DFT results

Rb₂BiSbO₄ (space group C2, no. 5); BLYP; average high-frequency dielectric constant: 3.693; mean long-wavelength refractive index: 1.922
Au₂AgInSb (space group P3m1, no. 156); DFT (PBEsol); ΔH_f: -0.02 eV/atom
Ga2AlBP4 (space group Amm2), -3% uniaxial strain along [010]; DD-RSH-CAM; computed energy band gap: 1.52 eV
β-FeB (space group Pnma); DFT (PBEsol); density of states N(E) averaged over approximately E_F ± 0.2 eV: 0.787 states/eV per atom; spin polarization near the Fermi level: -77.39 %; maximum atom-resolved spin moment: 1.160 μB [measured: ordered moment 1.1 μB (for Fe, 4 K, magnetisation)]
MgZnSi₂As₄ (space group Pc, no. 7); TASK; computed direct gap E_g,dir: 2.137 eV
Ca₂MgO₃ (space group Immm, no. 71), at 1.5 GPa; DFT (PBEsol); minimum optical phonon frequency ω_min at the Γ point (imaginary modes negative): 88.19 1/cm; average high-frequency dielectric constant: 3.752; mean long-wavelength refractive index: 1.937
Y₃InN (space group Pm-3m, no. 221), +0.75% biaxial strain in the (001) plane; r2SCAN+SOC; density of states N(E) averaged over approximately E_F ± 0.2 eV: 0.403 states/eV per atom; strain energy: 1.590 meV/atom; ⟨σ_∥⟩ (tension positive): 1.501 GPa
MgLaNO (space group P4/mmm, no. 123); vdW-DF3-opt1 (remark: without LO-TO splitting); ω_max(Γ): 490 1/cm